Computed values

Compound & Space group & System & Method & Remark & Result & expt. \\
\hline
HfN & P63/mmc & - & r2SCAN & - & volume 12 Å3/atom & HfN (Fm-3m): volume 11.53 Å³/atom (diffraction) \\
LaNiIr & Imma & - & r2SCAN & - & density 12.26 g/cc; ΔE vs. competing phases 5 meV/atom; cohesive energy E$_c$ 5.80 eV per atom; DOS(E$_F$) 0.67 per eV per atom & - \\
Y$_2$AlCr$_2$F$_{15}$ & R$\bar{3}$ & - & r2SCAN & the magnetic order is undecided & maximum atomic magnetic moment μ$_{max}$ 2.40 μB; volume magnetization μ$_{0M}$ 0.00 T; magnetic energy difference ΔE = E$_{other}$ − E$_{FM}$ (lowest-energy other order) -11 meV per magnetic atom & - \\
YPaO$_4$ & Fd$\bar{3}$m & - & HSE06 & - & calculated lowest direct bandgap 4.49 eV & - \\
rhombohedral aluminium trifluoride & - & - & r2SCAN & - & calculated lowest direct bandgap 9.09 eV & band gap 11.0 eV (approximate value) \\
Mo$_4$NiGe$_3$ & I4/mcm & (101) surface plane, NSP calculation & r2SCAN & - & electron work function 4.6 eV & - \\
CsAg$_2$I$_3$ & Pnma & - & r²SCAN+rVV10 & - & E$_b$ (hydrogenic donor) 93.8 meV; hydrogenic donor radius 10.7 angstrom; static permittivity ε$_s$ in the screened Coulomb potential of a point charge 7.9 & - \\
ordered TlGaSe$_{1.5}$S$_{0.5}$ & C2/c & - & r2SCAN & - & r2SCAN electronic dielectric constant 6.82 & - \\
type-I clathrate Ba$_4$Ag$_3$Si$_{20}$ & - & - & MS2 & - & volume 21 Å3/atom & - \\
indium(I) tetrafluoroborate (InBF$_4$) & Pnma & (210) surface plane & r2SCAN & - & surface energy γ 0.1 J m-2 & - \\
Mn$_3$B & Cmcm & (010) surface plane, slab: large & r2SCAN & - & energy of carbon adsorption with the regularized-restored SCAN (r²SCAN) functional 1.32 eV; energy of oxygen adsorption with the regularized-restored SCAN (r²SCAN) functional -1.32 eV; r²SCAN adsorption energy difference ΔE_C* − ΔE_O* 2.64 eV & - \\
ZnTa2O6 & Pbcn & - & r2SCAN & - & shear modulus μ 74 GPa; elastic modulus 193 GPa & - \\